At the DFT-r2SCAN level, LiRuAs in P-62m shows a volume of 14 Å³/atom.

According to DFT (LDA), CsKNa3H5 in Cm has a volume of 17 Å³/atom.

According to DFT-r2SCAN, Nb3Mo4Cu in I4/mmm, No. 139 has a volume of 16 Å³/atom.

At the DFT-PBEsol level, Ta2Ti2CN in P-3m1, No. 164 shows a volume of 13 Å³/atom.

According to DFT-HSE06, Cd3BeS3Te in R3m, No. 160 has a volume of 24 Å³/atom.

At the DFT (LDA) level, MgZnO2 in P-4m2, No. 115 (-1.5% biaxial strain in the (001) plane) shows a volume of 11 Å³/atom.

At the HSEsol level, ZrV3C4 in Pmmm, No. 47 shows a volume of 10 Å³/atom.

According to PET-MAD-S 1.6 (machine-learned potential), TiTaAl2 in P2/m has a volume of 17 Å³/atom.

At the TM level, CaYNO in P4/mmm shows a volume of 14 Å³/atom.

According to DFT-PBEsol, Cd3ZnTe4 in Pmm2, No. 25 has a volume of 32 Å³/atom.

At the DFT-r2SCAN level, CsMgZn3Bi3 in Pmm2 shows a volume of 31 Å³/atom.

At the DFT-PBEsol level, NaGeAs in P63mc, No. 186 shows a volume of 23 Å³/atom.

Experiment gives unstrained TiS2 (C2/m) a volume of 39.12 Å³/atom (diffraction). According to DFT (LDA), titanium disulfide (TiS2) in P63mc, No. 186 (+0.8% biaxial strain in the (0001) plane) has a volume of 18 Å³/atom.

At the DFT-r2SCAN level, In2BiO2 in Fmmm, No. 69 shows a volume of 19 Å³/atom.

At the DFT-r2SCAN level, TlCoF6 in R-3, No. 148 shows a volume of 13 Å³/atom.

According to LC-ωPBE, CsRbHCl in R3m, No. 160 has a volume of 35 Å³/atom.

According to SevenNet-0 (machine-learned potential), Sc2RuNi in P4/mmm, No. 123 has a volume of 16 Å³/atom.

At the DFT-PBEsol level, MgHg3RhNi in C2/m (at 4 GPa) shows a volume of 19 Å³/atom.

Measurements on NaNO2 (Imm2) find a volume of 13.83 Å³/atom (diffraction). At the PBEsol+D3 level, NaNO2 in Imm2 shows a volume of 13 Å³/atom.

At the DFT (LDA) level, Sr4MgCdP2As2 in Pm shows a volume of 27 Å³/atom.

As measured, SbTaO4 (Pnna) has a volume of 13.37 Å³/atom (diffraction). At the DFT-r2SCAN level, SbTaO4 in Pnc2, No. 30 shows a volume of 13 Å³/atom.

According to MACE-MPA-0 (machine-learned potential), LaPtSi in Fdd2, No. 43 has a volume of 23 Å³/atom.

According to DFT-r2SCAN, MgCd4Se2Te3 in I-4m2 has a volume of 32 Å³/atom.

At the DFT-PBEsol level, CdInPS in R3m (+1.2% uniaxial strain along [0001]) shows a volume of 25 Å³/atom.

At the DFT (LDA) level, SnPb3SSe3 in R3m, No. 160 shows a volume of 26 Å³/atom.

According to DFT-HSE06, YPd3Al2 in P6/mmm has a volume of 17 Å³/atom.

According to DFT-HSE06, Ir7Sn in Fm-3m, No. 225 has a volume of 15 Å³/atom.

According to DFT-r2SCAN, In2SnS in I-42d (+1.5% uniaxial strain along [110]) has a volume of 31 Å³/atom.

According to DFT-r2SCAN, Hf2GaSb3 in P-4m2, No. 115 (at 6 GPa) has a volume of 21 Å³/atom.

According to DFT-PBEsol, LiAgO2 in Pmna, No. 53 has a volume of 11 Å³/atom.

According to MS-PBEl, Zr4AuCu in I422, No. 97 has a volume of 20 Å³/atom.

Experimentally, BaAg2Ge2 (I4/mmm) has a volume of 22.42 Å³/atom (diffraction). At the MACE-MPA-0 (machine-learned potential) level, BaAg2Ge2 in I4/mmm, No. 139 shows a volume of 24 Å³/atom.